Benchmark for stillwellite-type BaBPO5

### Lattice constant a
| source | value | notes |
|---|---|---|
| experiment | 7.133 Å | trigonal |
| experiment | 7.114 Å | diffraction |
| r2SCAN | 7.125 Å | calculated |

### Volume
| source | value | notes |
|---|---|---|
| experiment | 12.77 Å³/atom | diffraction |
| experiment | 12.75 Å³/atom | diffraction |
| experiment | 12.92 Å³/atom | diffraction |
| LDA | 12.29 Å³/atom | calculated |
| PBE0 | 12.88 Å³/atom | calculated |
| HSE06 | 12.89 Å³/atom | calculated |
| r2SCAN | 12.85 Å³/atom | calculated |
| PBEsol | 12.83 Å³/atom | calculated |
| r2SCAN+rVV10 | 12.68 Å³/atom | calculated |
| r2SCAN0 | 12.68 Å³/atom | calculated |
| MACE-MPA-0 (machine-learned potential) | 13.36 Å³/atom | calculated |
| mBEEF | 13.01 Å³/atom | calculated |

### Lattice constant c
| source | value | notes |
|---|---|---|
| experiment | 6.989 Å | diffraction |
| experiment | 6.993 Å | diffraction |
| experiment | 7.037 Å | trigonal |
| r2SCAN | 6.999 Å | calculated |